* NiRhTaZn (space group I-4m2), lattice fixed to that of TaRhPtZn: OFR2 (remark: doubtful: the average over energy may be far from the value at the Fermi level itself, and can even change the other way) density of states N(E) averaged over approximately E_F ± 0.2 eV 0.694 states/eV per atom, mean magnitude of the group velocity on the Fermi surface 1.484 10⁵ m/s
* bcc Ar (space group Im-3m): WC theoretical energy band gap 8.79 eV [measured: Ar (solid): band gap = 14.2 eV (ionization to conduction band bottom)]
* Co3Fe (space group P63/mmc): HISS theoretical energy band gap 0.00 eV
* B3N4Sc (space group P-43m): r²SCAN0 theoretical minimum vertical band gap 5.826 eV
* CrF6Tl2 (space group P-3m1): PBEsol+SOC net magnetic moment μ 0.22 Bohr magnetons per atom
* CGa2Mo2 (space group P63/mmc), +1.6% [0001] uniaxial strain: LDA density of states N(E) averaged over approximately E_F ± 0.2 eV 0.409 states/eV per atom
* AgLaO8SSe (space group P3m1): r²SCAN theoretical energy band gap 3.07 eV
* HgZn3S3Te (space group R3m), +1.6% biaxial strain in the (0001) plane: PET-MAD-S 1.6 (machine-learned potential) E_strain 3.574 meV/atom, mean biaxial stress (tension positive) 1.542 GPa
* CPbV3 (space group Cmcm), under an applied pressure of 4 GPa: PBEsol V/N 13.6 Å³/atom
* F2O2Pd (space group P-1): MS1 (remark: doubtful: it includes the strain energy of another functional's geometry) formation energy per atom -0.80 eV/atom
* Ca2CdO3 (space group P-3m1): MACE-MPA-0 (machine-learned potential) G_Hill 56.17 GPa, Hill-averaged Young's modulus 143.9 GPa, elastic constant C11 194.2 GPa, elastic constant C12 70.96 GPa, elastic constant C13 65.04 GPa, elastic constant C33 193.6 GPa
* Ga2TeS (space group R3m), -2% uniaxial strain along [1-100]: PBEsol+D3 E_strain 2.249 meV/atom, uniaxial stress (tension positive) -1.504 GPa
* AlMn4W (space group F-43m): PBEsol bulk modulus K 238 GPa
* FeNi4Pd (space group C2/m): MVS density of states N(E) averaged over approximately E_F ± 0.2 eV 0.894 states/eV per atom, spin polarisation near the Fermi level -71.12 %, max. atomic spin moment m_s 3.126 μ_B
* SnV2 (space group Cmcm): PET-MAD-S 1.6 (machine-learned potential) (remark: doubtful: the cells may differ in a second way, such as a distortion that only some of them made, so their differences needn't come from the stated change) formation energy per atom -0.02 eV/atom
* AgNaO4PTl (space group I-4), lattice fixed to that of KNaTlPO4: WC theoretical minimum vertical band gap 2.515 eV
* Sn2HgSeTe2 (space group Imm2): PET-MAD-S 1.6 (machine-learned potential) V/N 29.6 Å³/atom
* COSe (space group R3m), lattice fixed to that of COS: HSE06+D3 (remark: doubtful) electron effective mass 1.27 mₑ
* tetradymite-type Bi2Se2Te, +3.6% [0001] uniaxial strain: r²SCAN+D3(BJ) electron effective mass 0.16 mₑ
* O3SiZn (space group R32), (0001) in-plane biaxial strain of -1.5%, no out-of-plane cell relaxation: PBEsol E_strain 7.971 meV/atom, mean biaxial stress (tension positive) -9.427 GPa
* C9H11ClN2O (space group P-1), at 1 GPa: PET-OMAD-S+D3(BJ) (machine-learned potential) V/N 8.9 Å³/atom [measured: C9H11ClN2O (P-1) at ambient pressure: volume = 10.41 Å³/atom (293 K, diffraction)]
* Sr2RhZn (space group R3m): SevenNet-l3i5 (machine-learned potential) G_Hill 6.79 GPa, Hill-averaged Young's modulus 17.97 GPa, elastic constant C11 61.07 GPa, elastic constant C12 38.90 GPa, elastic constant C13 3.03 GPa, elastic constant C33 10.10 GPa
* FeNi9Ti2 (space group P4/mmm): EAM (force field) G_Hill 62.85 GPa, Hill-averaged Young's modulus 165.3 GPa, elastic constant C11 197.9 GPa, elastic constant C12 122.1 GPa, elastic constant C13 129.1 GPa, elastic constant C33 182.9 GPa
* CoPSe (space group P213), lattice fixed to that of CoPS: MGGAC theoretical energy band gap 1.48 eV